Simulation summary

GGA-PBE predicts that trigonal Al2GaSb2As (#156) (+3% biaxial strain parallel to (10-10), zero out-of-plane strain) (remark: without LO-TO splitting) has a highest zone-center phonon frequency of 315 cm-1.
GGA-PBE predicts that Cd2SeTe (R-3m) (remark: without LO-TO splitting) has a highest zone-center phonon frequency of 128 cm-1.
GGA-PBE predicts that orthorhombic NbScN2O (#65) (ε_[010] = +2%, uniaxial) (remark: without LO-TO splitting) has a highest zone-center phonon frequency of 816 cm-1.
r2SCAN meta-GGA gives cubic Ga3AlP4 (#215) (with the lattice vectors of AlIn3P4) (remark: without LO-TO splitting) a highest zone-center phonon frequency of 339 cm-1.
PET-OMat-S+D3(BJ) (machine-learned potential) predicts that HfZrS2Se2 (Pm) (+0.8% uniaxial strain along [010]) (remark: without LO-TO splitting) has a highest zone-center phonon frequency of 308 cm-1.
PET-OMat-S (machine-learned potential) gives orthorhombic PbHf2Si (#31) (remark: without LO-TO splitting) a highest zone-center phonon frequency of 350 cm-1.
GGA-PBE gives tetragonal SnGeS4 (#113) (remark: without LO-TO splitting) a highest zone-center phonon frequency of 353 cm-1.
PBE+D3(BJ) predicts that trigonal GaInCu2O4 (#164) (remark: without LO-TO splitting) has a highest zone-center phonon frequency of 708 cm-1.
r2SCAN meta-GGA gives h-MgO (P63/mmc) (at 12 GPa) (remark: without LO-TO splitting) a highest zone-center phonon frequency of 610 cm-1. When MgO (rocksalt, Fm-3m) at ambient pressure is measured, the highest zone-centre phonon is 396 cm⁻¹ (single crystal, 300 K, infrared spectroscopic ellipsometry).